WMo6Cr [P4/mmm] was studied in r2SCAN, where its volume-normalized absorption cross section of a small nanosphere in water (400–700 nm) equals 9.2 μm²/μm³ and its volume-normalized absorption cross section of a small nanosphere in water (700–1350 nm) equals 3.8 μm²/μm³.
Within r2SCAN, BaZrF6 [R-3, no. 148] is found to have a minimum Zr–F interatomic distance of 2.02 Å and a minimum Ba–F interatomic distance of 2.79 Å.
Hf6ZnGa2 [P-62m, no. 189] was studied in r2SCAN, where its DOS(E_F) (with SOC) equals 0.78 per eV per atom.
Ag2F5 [C2/c, no. 15] was studied in r2SCAN, where its bare intraband plasma frequency ħω_p equals 1.90 eV, its lowest bare plasma energy over all polarisations equals 1.01 eV, its lowest plasmon frequency equals 3.43 eV, its width of the transparency window above the plasmon equals 0.00 eV, its plasmonic figure of merit −ε′/ε″ at 633 nm equals 0.20 and its absorptance averaged over the solar spectrum in the opaque limit equals 60 %.
Within r2SCAN, BaPtZnIn2 [P4/nmm] is found to have an EFG V_zz (Ba) of 6.13 ×10²¹ V/m², an asymmetry parameter of the electric field gradient at Ba of 0.00, an absolute value of eQV_zz/h at the barium nucleus of 35.0 MHz, a highest nuclear quadrupole resonance frequency of barium of 17.5 MHz, an EFG V_zz (Zn) of -1.78 ×10²¹ V/m² and an asymmetry parameter of the electric field gradient at Zn of 0.00.
Within r²SCAN+rVV10, Tl2LaPuS4 [P2/m] is found to have an E above hull of 9 meV atom⁻¹, a cohesion energy of 4.74 eV/atom, a density of 6.84 g cm⁻³ and a formation energy with SOC of -1.576 eV/atom.
Rb2LiPbBr5 [Cmc2_1, no. 36] was studied in HSE06, where its computed smallest direct gap equals 3.90 eV, its computed SOC-corrected band gap equals 3.30 eV and its computed min. direct gap (incl. SOC) equals 3.38 eV.
Within r2SCAN, V2MnFe [P4/mmm, no. 123] is found to have an asymmetry parameter of the electric field gradient at Fe of 0.00.
Within r2SCAN, LaNi [Pnma] is found to have a La 5d orbital occupancy per atom of 2.4, a centre of gravity of the occupied La 5d states with respect to the Fermi energy of -1.91 eV, a La 4f orbital occupancy per atom of 0.2, a centre of gravity of the occupied La 4f states with respect to the Fermi energy of -1.52 eV, a Ni 3d orbital occupancy per atom of 8.9 and a centre of gravity of the occupied Ni 3d states with respect to the Fermi energy of -1.74 eV.
Within r²SCAN+SOC, MnNiSi [Pnma] is found to have a total spin magnetisation (μ₀M_spin) of 0.99 T. In experiments on MnNiSi (Pnma), the net moment is 0.873 μB/atom.
C2H8N8O6 [P-1, no. 2] was studied in r²SCAN+rVV10, where its N 2p orbital occupancy per atom equals 2.9 and its mean energy of the filled nitrogen 2p states measured from the valence band edge equals -6.06 eV.
Na2CeVF8 [P2/m, no. 10] was studied in r²SCAN+U, where its m(Ce) equals 0.94 Bohr magnetons and its m(V) equals 1.52 Bohr magnetons.
Within r2SCAN, NaRhTeO6 [P-31c, no. 163] is found to have a magnetic Curie temperature of 106 K, a T_MF of 220 K, a Weiss temperature of 220 K, a bandwidth of the spin-wave dispersion of 91 meV, a spin-wave stiffness constant D of 69 meV Å² and an exchange stiffness constant of 0.47 pJ/m.
Within r2SCAN, Hf6CuIn2 [P-62m, no. 189] is found to have an imaginary part of the dielectric constant due to interband transitions at 0.5 eV of 42, an imaginary part of the dielectric constant due to interband transitions at 0.75 eV of 27, an imaginary part of the dielectric constant due to interband transitions at 1 eV of 19, an imaginary part of the dielectric constant due to interband transitions at 1.25 eV of 15, an imaginary part of the dielectric constant due to interband transitions at 1.5 eV of 18 and an imaginary part of the dielectric constant due to interband transitions at 2 eV of 24.
C17H17N3O3 [P-1, no. 2] was studied in r²SCAN+rVV10, where its E_form equals -0.16 eV/atom.
Within r²SCAN+rVV10, Ba2Sr4As3O2 [I4/mmm, no. 139] is found to have an elastic constant C11 of 79.3 GPa, an elastic constant C12 of 38.5 GPa, an elastic constant C13 of 30.0 GPa, an elastic constant C33 of 68.8 GPa, an elastic constant C44 of 18.4 GPa and an elastic constant C66 of 40.4 GPa.